Within PET-OMAD-S (machine-learned potential), Hf2Si2CGe3 [Cmm2] is found to have an atomic volume of 18 Å3/atom.
Within DFT (PBEsol), NaGaTe2 [#66] is found to have an atomic volume of 31 Å3/atom.
In the lab, C18H10Cl2N2O4 (P21/c) at ambient pressure shows a volume of 10.73 Å³/atom (300 K, diffraction). Within HSE06+D3(BJ), C18H10Cl2N2O4 [#14] (at 4 GPa) is found to have an atomic volume of 9 Å3/atom.
Within r2SCAN meta-GGA, Pt2Ni3Ge4 [P3m1] is found to have an atomic volume of 15 Å3/atom.
Within mBEEF, Hf4MoN3 [#194] is found to have an atomic volume of 13 Å3/atom.
WPd3 [Pm-3m] was studied in DFT (PBEsol), where its atomic volume equals 15 Å3/atom.
Experiment gives CuMnO2 (C2/m) a volume of 11.38 Å³/atom (diffraction). Within SevenNet-0 (machine-learned potential), delafossite CuMnO2 [#166] is found to have an atomic volume of 12 Å3/atom.
Within DFT (PBEsol), Nb4SiC3 MAX phase is found to have an atomic volume of 12 Å3/atom.